Calculated properties

Experimentally, CaSnO3 (R-3) has a volume of 13.29 Å³/atom (diffraction).
Task: estimate the rigid-ion Morse (force field) result for CaSnO3 (R-3).
Answer: volume 13.4 Å³ per atom

Q: What does PET-OMat-S (machine-learned potential) give for a neutral As vacancy (site 2 of 2) in Ga4PAs3 (Pmm2) (32-atom cell, from the pure elements)?
A: The defect formation energy is 2.92 eV.

Task: estimate the DFT (PBEsol) result for a (10-10)-oriented hexagonal Hf₃Sb₂S₃ surface (P-62m) (d_slab = 18.7 Å).
Answer: surface energy 1.29 J/m²

Q: What does DFT (PBE) give for tetragonal LaIrSi₃ (I4mm)?
A: The energy of formation is -0.85 eV per atom.

Task: estimate the r2SCAN+D3(BJ)-ATM result for a neutral vacancy on the Ga sublattice in GaP (supercell size: 32 atoms) (remark: doubtful: the moment doesn't fit the electron count, so bands are partly filled on this k-mesh).
Answer: net spin moment of the cell 1.889 μB and largest spin moment on one atom 0.201 μB

Q: What does DFT-LDA give for monoclinic Ti₃Cr₂N₅ (C2/m)?
A: The net moment is 0.39 μB per atom.

Q: What does PET-OMAD-S (machine-learned potential) give for a (001)-oriented C49 ZrSi₂ surface (d_slab = 3.7 Å)?
A: The surface energy is 1.74 J/m².

Measurements on Ga2O3 (β) find an electron affinity of 4 eV (bulk).
Task: estimate the DFT (PBEsol) result for the (0001) surface of alpha-Ga2O3 (R-3c) (4.5 Å film).
Answer: electron affinity 3.81 eV